Calculations on Pb2Si3C3Sn2 [No. 160] (pressure: 8 GPa) with DFT (PBEsol) yield a mean atomic volume of 17.0 Å3/atom.
Calculations on ZrSi3O8 [No. 12] with DFT (PBEsol) yield a computed smallest direct gap of 3.007 eV.
With DFT (PBE), we obtain for L10 AuCu [P4/mmm] (-1% biaxial strain in the (001) plane) (remark: without LO-TO splitting) a maximum zone-center phonon frequency (no LO-TO splitting) of 187 cm-1.
With PET-OMAD-S (machine-learned potential), we obtain for SnPbGe2 [No. 25] ((100) biaxial strain, ε = -0.8%) an energy relative to the unstrained structure of 0.712 meV per atom and a direction-averaged in-plane stress σip (positive for tension) of -0.496 GPa.
Calculations on Y2TaNbO8 [No. 5] with DFT (PBEsol) (remark: doubtful) yield a d_min(Nb–first shell) of 1.851 angstrom.
With rVV10, we obtain for Mn2SbPSe6 [R3] (+1.2% biaxial strain in the (0001) plane) an out-of-plane strain normal to (0001) of -1.209 %.
With DFT (PBE), we obtain for WMoSeSTe2 [P3m1] a computed energy band gap of 0.24 eV.
Calculations on β-FeB [No. 62] (spins antiparallel between neighbouring (010) planes) with DFT (PBEsol) yield a mean atomic volume of 7.8 Å3/atom. Measurements on FeB (Pnma) find a volume of 8.23 Å³/atom (300 K, diffraction).
With DFT (PBEsol), we obtain for CeAlGe [No. 109] a total magnetic moment per atom of 0.30 Bohr magnetons per atom. In the lab, CeAlGe (I41md) shows a saturation moment per atom of 0.4 μB (in a saturating field, along c, 1.8 K, vibrating-sample magnetometry at 140 kOe).
Calculations on Sr2HfSnO6 [No. 123] (input structure in space group P4/mmm) with DFT (PBE) (remark: doubtful: it includes the strain energy of another functional's geometry) yield an E_form of -2.74 eV atom⁻¹.
With DFT (PBEsol), we obtain for AuCu2Br3 [No. 156] (in the AuCu2Cl3 lattice) a mean NN distance of 2.275 angstrom and an average distance from the Br site to the atoms in its nearest-neighbour shell of 2.304 angstrom.
Calculations on ScInN2 [R-3m] (+2% biaxial strain in the (0001) plane, other dimensions held) with MACE-MPA-0 (machine-learned potential) (remark: without LO-TO splitting) yield a maximum zone-center phonon frequency (no LO-TO splitting) of 531 cm-1.